DFT results

We ran PBEsol on a sheet of MoSSe and found that its a is 3.202 angstrom, its mean nearest-neighbour distance is 2.435 angstrom and its z_max − z_min of the atomic positions is 3.224 angstrom.

When Sr2GaTaN4 (P4mm, no. 99) is calculated with PBEsol, the calculated E_gap is 0.80 eV.

We ran r²SCAN on delafossite CuTaN2 (R-3m) and found that its volume is 12.4 Å^3/atom. Experiment gives CuTaN2 (R-3m) a volume of 12.38 Å³/atom (293 K, diffraction).

We ran PBEsol on Cd2SSe (P63mc) (on the lattice of Hg2SSe) and found that its calculated Eg^dir is 0.547 eV.

When cubic PbTiO3 (Pm-3m) (started as Pm-3m) is calculated with BLYP, the calculated E_gap is 1.67 eV.

We ran PBE on Sn2GeSi (P3m1, no. 156) (+3% uniaxial strain along [0001]) and found that its DOS near EF (about ±0.2 eV) is 0.271 states/eV per atom, its mean magnitude of the group velocity on the Fermi surface is 4.787 10⁵ m/s and its tension-positive uniaxial stress is 2.268 GPa.

We ran LDA on Ag4TeO5 (P-1) (remark: doubtful: it includes the strain energy of another functional's geometry) and found that its ΔEf is -0.56 eV atom⁻¹.

When TaNiIn2 (I4/mmm, no. 139) is calculated with PBEsol, the mass density is 11.19 g/cm3, the mean nearest-neighbour distance is 2.853 angstrom, the a is 4.035 angstrom, the cell length c is 8.557 angstrom and the average distance from the In site to its 12 nearest neighbors is 2.911 angstrom.

When WSnSe2Te2 (P3m1) is calculated with r²SCAN (remark: doubtful: it includes the strain energy of another functional's geometry), the ΔEf is -0.09 eV atom⁻¹.

We ran PBE on K2PtBr4 (P4/mmm, no. 123) (remark: without LO-TO splitting) and found that its top zone-centre optical mode is 220 cm⁻¹. When K2PtBr4 (P4/mmm) is measured, the highest zone-centre phonon is 232 cm⁻¹ (vibrational spectroscopy).

We ran PBE+U on NiVMoO7 (P-1, no. 2) and found that its volume is 14.4 Å^3/atom.

When W3MnCo4P4 (Pm, no. 6) is calculated with PBEsol, the calculated E_gap is 0.00 eV.

We ran PBE on K2TaSbO6 (P4/mmm, no. 123) and found that its ΔEf is -2.06 eV atom⁻¹.

We ran PBE on Al4C2Ge (R3m) (at 4 GPa) and found that its a is 3.193 angstrom, its cell length c is 33.37 angstrom, its mass density is 3.458 g/cm3, its mean nearest-neighbour distance is 2.112 angstrom, its smallest first-neighbour distance of germanium is 2.536 angstrom and its longest center-to-vertex distance in the Ge coordination polyhedron is 2.536 angstrom.

When K2NiCl4 (P4/mmm, no. 123) is calculated with PBEsol, the ΔEf is -1.41 eV atom⁻¹.

When As2Se3 (R-3m, no. 166) is calculated with PBE+D3(BJ) (remark: without LO-TO splitting), the top zone-centre optical mode is 251 cm⁻¹.